Calculated properties

GGA-PBEsol predicts that tetragonal indium (In) (I4/mmm) (-2% uniaxial deformation along [001]) has a resistivity–mean free path product in the basal plane of 6.891 10⁻¹⁶ Ω m² and a (ρλ)_c of 6.742 10⁻¹⁶ Ω m².

r2SCAN+SOC gives rhombohedral MgSnCu3Ag (R3m) a D(E) averaged from about 0.2 eV below to about 0.2 eV above E_F of 0.151 states/eV per atom.

optB88-vdW predicts that L21 ZrPd2In (remark: without LO-TO splitting) has a highest optical phonon frequency at Γ of 163 1/cm.

r²SCAN gives rhombohedral CdGa4P4Te (R3m) an atomic volume of 23 Å³/atom.

r2SCAN+SOC gives rhombohedral TiHfN2 (R-3m) a calculated bandgap energy of 0.0 eV.

PET-MAD-S 1.6 (machine-learned potential) predicts that CaScSeS (R3m) has a bulk modulus K of 73 GPa.

PET-OMat-S (machine-learned potential) gives monoclinic MgTeSe4 (P2/c) (remark: without LO-TO splitting) a highest optical phonon frequency at Γ of 261 1/cm.

PBEsol+DMFT gives cubic niobium (Nb) (Fd-3m) a long-time d-shell moment in the paramagnet (maximum over sites) of 0.108 Bohr magnetons, a largest instantaneous d-electron local moment of 1.770 Bohr magnetons and a m*/m_band of 1.109.

GGA-PBEsol gives SbB3O6 (C2) a directionally averaged long-wavelength refractive index of 1.861.

Stillinger-Weber (force field) gives monoclinic Cd5ZnSeS3Te2 (Cm) (biaxially strained by -3% in the (010) plane, cell otherwise fixed) (remark: without LO-TO splitting) a highest optical phonon frequency at Γ of 425 1/cm.

Tersoff (force field) gives trigonal SiGe (P3m1) (biaxially strained by +4.5% in the (0001) plane, cell otherwise fixed) (remark: without LO-TO splitting) a highest optical phonon frequency at Γ of 411 1/cm. When Si0.5Ge0.5 (diamond-type random alloy, Fd-3m) is measured, the highest zone-centre phonon is 490 cm⁻¹ (film, 300 K, Raman scattering).

r²SCAN predicts that tetragonal AgCd2AlTe4 (I-42m) has an atomic volume of 33 Å³/atom.

HSE06 gives tetragonal AgCuIn2S4 (I-42m) a CBM effective mass of 0.15 mₑ.

GGA-PBEsol gives rhombohedral MnCo4Ga3 (R-3m) (biaxial ε_∥ = -3.6%, (0001) plane) (remark: without LO-TO splitting) a highest optical phonon frequency at Γ of 312 1/cm.

GGA-PBEsol gives Sc3Pb (P63/mmc) an atomic volume of 23 Å³/atom.

PET-MAD-S 1.6 (machine-learned potential) predicts that AlGa3Te4 (Pm-3m) has a polycrystalline shear wave velocity of 2.267 km/s and a Debye temperature derived from elastic moduli of 256.7 K.

mBEEF gives Ti2CSi MAX phase (biaxial ε_∥ = +0.5%, (0001) plane) (remark: doubtful) a D(E) averaged from about 0.2 eV below to about 0.2 eV above E_F of 0.374 states/eV per atom.

rSCAN predicts that Sc4Si3Ge (Cm) (remark: doubtful: it includes the strain energy of another functional's geometry) has a ΔE_mix vs. Cmcm ScSi and Cmcm ScGe of 5.791 meV/atom.

r²SCAN predicts that lime (calcium oxide) (biaxial ε_∥ = -2%, (111) plane) has an atomic volume of 14 Å³/atom. As measured, unstrained CaO (Fm-3m) has a volume of 13.95 Å³/atom (298 K, diffraction).

PET-OMAD-S (machine-learned potential) predicts that tetragonal In3BN2P2 (P-4m2) (biaxially strained by +1.5% in the (001) plane, cell otherwise fixed) (remark: without LO-TO splitting) has a highest optical phonon frequency at Γ of 618 1/cm.

r²SCAN predicts that hexagonal Ba3NAs (P6_3/mmc) has a CBM effective mass of 0.36 mₑ.

LAK gives ZrSi (Fm-3m) (remark: doubtful: it includes the strain energy of another functional's geometry) an energy relative to the Cmcm phase of 251.1 meV/atom.

PET-OMat-S (machine-learned potential) gives SrNiCu2 (R3m) a VRH shear modulus G of 26.36 GPa, a Hill-averaged Young's modulus of 68.95 GPa, a C11 of 140.6 GPa, a C12 of 57.38 GPa, a C13 of 21.20 GPa and a C33 of 86.00 GPa.

r²SCAN gives Al3InSe4 (Pm-3m) a frequency of the lowest Γ-point optical mode (negative values denote imaginary frequencies) of 42.06 1/cm.